First-principles data

At the PBE+D3(BJ) level, bismuthinite (Bi<sub>2</sub>S<sub>3</sub>) shows an electron effective mass m* of 0.43 mₑ. When Bi2S3 (Pnma) is measured, the electron mass is 0.76 m_e (polycrystal, 3.4e+19 carriers per cm³, 295 K). At the PBE+D3(BJ) level, InGaSe2 (P63mc) shows a cell volume per atom of 26.9 Å3/atom. At the AM05 level, a neutral Li-site vacancy (VLi) (next to 5 Li and 4 N) in Nb<sub>2</sub>Li<sub>16</sub>N<sub>8</sub>O (R-3, No. 148) (calculated in a cell of 27 atoms) shows a net spin magnetic moment per cell of 1 Bohr magnetons and a largest single-site spin moment (m<sub>max</sub>) of 0.227 Bohr magnetons. At the PET-MAD-S 1.6 (machine-learned potential) level, SiGe (P-6m2, No. 187) shows a cell volume per atom of 21.4 Å3/atom. At the PBE+D3(BJ) level, a neutral Br-site vacancy (VBr) in vacancy-ordered double perovskite Rb<sub>2</sub>TeBr<sub>6</sub> (Fm-3m, No. 225) (calculated in a cell of 36 atoms) shows a net spin magnetic moment per cell of 1 Bohr magnetons and a largest single-site spin moment (m<sub>max</sub>) of 0.520 Bohr magnetons. According to PBE, Nb incorporated on the Mo sublattice (NbMo) in MoHfLi<sub>2</sub>O<sub>6</sub> (R3, No. 146) (1-in-4 replacement) has a unit-cell parameter a of 5.211 Å, a c lattice constant of 14.01 Å, a mean dopant–neighbour distance over the 6 closest atoms of 2.000 Å and a change in average atomic volume of 0.826 %. According to PBEsol, a (010)-oriented GaAl<sub>2</sub>In<sub>3</sub>P<sub>3</sub>As<sub>3</sub> surface (Cm, No. 8) (film 6.1 angstroms in thickness) has a calculated energy gap of 0.43 eV. According to PBE, Sn<sub>3</sub>Co<sub>4</sub>V<sub>4</sub>Si (P-43m, No. 215) (remark: doubtful) has a relative permittivity ε<sub>r</sub> (electronic contribution, averaged over directions) of 31.90 and a long-wavelength refractive index n<sub>∞</sub> averaged over polarisation directions of 5.648.